Benchmark for Hg3Te3SO12 (P-1)

Volume
- lab: 15.48 Å³/atom (291 K, diffraction)
- calculated, r²SCAN+rVV10: 15.47 Å³/atom